First-principles data

Q: What does r2SCAN+rVV10 give for Zr2CS MAX phase [P63/mmc]?
A: The formation energy per atom is -1.59 eV per atom.

Task: estimate the r2SCAN result for barium monoferrite (BaFe2S4).
Answer: formation energy per atom -1.16 eV per atom

Q: What does r2SCAN give for ThGeSb [P4/nmm, No. 129]?
A: The formation energy per atom is -0.65 eV per atom.

Q: What does r2SCAN give for beryllium titanate [R3c, No. 161]?
A: The formation energy per atom is -3.04 eV per atom.

Q: What does r2SCAN+rVV10 give for Rb3(NO2)I2 [C2, No. 5]?
A: The formation energy per atom is -1.36 eV per atom.

Task: estimate the r2SCAN result for SrHg3 [P6_3/mmc, No. 194].
Answer: formation energy per atom -0.47 eV per atom

Task: estimate the r2SCAN result for CsTl4Pb3 [R-3m, No. 166].
Answer: formation energy per atom -0.04 eV per atom

Task: estimate the r2SCAN+rVV10 result for K2Hg3Se4 [Pbcn].
Answer: formation energy per atom -0.70 eV per atom

Task: estimate the r2SCAN+rVV10 result for RbSbSeS [Cc].
Answer: formation energy per atom -0.82 eV per atom

When Bi2O3 (P21/c) is measured, the formation enthalpy is -584 kJ/mol.
Task: estimate the r2SCAN+rVV10 result for bismuth trioxide [P-3m1, No. 164].
Answer: formation energy per atom -1.26 eV per atom

Task: estimate the r2SCAN+rVV10 result for Na2LiP [Cmcm, No. 63].
Answer: formation energy per atom -0.51 eV per atom

Q: What does r2SCAN give for Ti2GeSi3 [C2, No. 5]?
A: The formation energy per atom is -0.47 eV per atom.

Q: What does r2SCAN give for LiCeCo2P2 [P-3m1]?
A: The formation energy per atom is -0.89 eV per atom.

Experimentally, LaOF (R-3m) has a formation enthalpy of -4.184 eV/atom (powder, 298 K, oxide melt drop solution calorimetry).
Q: What does r2SCAN give for lanthanum oxyfluoride [P-43m, No. 215]?
A: The formation energy per atom is -4.14 eV per atom.

Measurements on BiPO4 (monoclinic, P21/c) find a formation enthalpy of -1173 kJ/mol.
Task: estimate the r2SCAN result for hexagonal BiPO4 [P3121].
Answer: formation energy per atom -2.08 eV per atom

Q: What does r2SCAN give for Li2BaPt2 [P4/mmm, No. 123]?
A: The formation energy per atom is -0.70 eV per atom.

Q: What does r2SCAN give for CsNb3S6 [P-31m]?
A: The formation energy per atom is -1.32 eV per atom.

Task: estimate the r2SCAN result for La3YO4F4 [P-43m, No. 215].
Answer: formation energy per atom -4.10 eV per atom

Q: What does r2SCAN give for Nb2Sn [I4/mmm, No. 139]?
A: The formation energy per atom is -0.19 eV per atom.

Q: What does r2SCAN give for Ti6Sn2B [P-62m, No. 189]?
A: The formation energy per atom is -0.46 eV per atom.

Task: estimate the r2SCAN result for Na2RuPdAs2 [P4/nmm, No. 129].
Answer: formation energy per atom -0.47 eV per atom

Task: estimate the r2SCAN+rVV10 result for Ruddlesden-Popper Ba3Zr2S7 [I4/mmm, No. 139].
Answer: formation energy per atom -2.21 eV per atom

In the lab, CaCl2 (hydrophilite, Pnnm) shows a formation enthalpy of -795.8 kJ/mol (298.15 K).
Q: What does r2SCAN+rVV10 give for cotunnite-type calcium chloride?
A: The formation energy per atom is -2.78 eV per atom.

Q: What does r2SCAN give for Ca5Sb2O2 [Pbam, No. 55]?
A: The formation energy per atom is -2.12 eV per atom.